DFT results

We ran DFT-r2SCAN on L12 NbRu3 (-0.8% biaxial strain in the (001) plane) (remark: without LO-TO splitting) and found that its highest Γ-point phonon frequency is 207 cm⁻¹. When NbMoS4 (P-6m2) (-0.5% uniaxial strain along [11-20]) is calculated with GFN1-xTB (tight binding), the density of states within about 0.2 eV of the Fermi energy is 0.740 states/eV per atom, the energy difference ΔE with respect to the unstrained lattice is 0.118 meV atom⁻¹ and the uniaxial stress (tension positive) is -0.583 GPa. When LaSnAlTiO6 (F-43m) is calculated with DFT-PBEsol, the effective mass of electrons is 1.35 m_e. We ran HSE06@PBE on PbSnO3 (I4/m) (-3% biaxial strain in the (001) plane) and found that its calculated minimum direct energy gap is 2.881 eV. In experiments on unstrained PbSnO3 (Fd-3m), the band gap is 2.8 eV (powder, UV-vis diffuse reflectance). When ordered Ge1.5Si1.5C (P3m1) is calculated with PW91 (remark: doubtful: it includes the strain energy of another functional's geometry), the E_f is 1.0 eV per atom. We ran DFT-PBEsol on In2AlNSb2 (Cm) and found that its density of states within about 0.2 eV of the Fermi energy is 0.131 states/eV per atom. We ran WC on Ni3Fe (R-3m) (at 9 GPa) and found that its density of states within about 0.2 eV of the Fermi energy is 1.145 states/eV per atom, its avg. Fermi velocity vF is 2.823 10⁵ m/s, its DOS spin polarization near EF is -63.43 % and its largest single-site spin moment (m_max) is 2.380 Bohr magnetons. When Fe0.25Ni0.75 (Pm-3m) at ambient pressure is measured, the ordered moment is 3.1 μB (single crystal, for Fe, 300 K, atomically ordered, neutron scattering). When ZnTiCSe (R3m) (on the lattice of ZnTiCS) is calculated with DFT-r2SCAN, the calculated minimum direct energy gap is 1.100 eV. When CsCl-type RuSi (-1.5% biaxial strain in the (110) plane) is calculated with PET-MAD-S 1.6 (machine-learned potential) (remark: without LO-TO splitting), the highest Γ-point phonon frequency is 292 cm⁻¹. We ran DFT-PBEsol on NiFe (Pmmn) and found that its magnetic moment per atom is 1.6 μB per atom. Experimentally, Fe0.5Ni0.5 (alloy, Fm-3m) has a saturation moment per atom of 1.56 μB (single crystal, 300 K, disordered, volume magnetization). When a nanosheet of ordered ZnSe0.5Te0.5 (on the lattice of Sn2SeTe) is calculated with DFT-PBEsol (remark: doubtful: a control may not isolate what it is meant to, or may not be quite as described), the electron affinity χ is 4.1 eV. When TaTi3Si2Ge2 (Pmmm) is calculated with DFT-PBE, the a-axis length is 3.654 Å, the lattice constant b is 4.578 Å, the c is 7.540 Å, the calculated density is 6.924 g/cc, the mean nearest-neighbour distance is 2.617 Å and the minimum first-shell distance around Ta is 2.657 Å.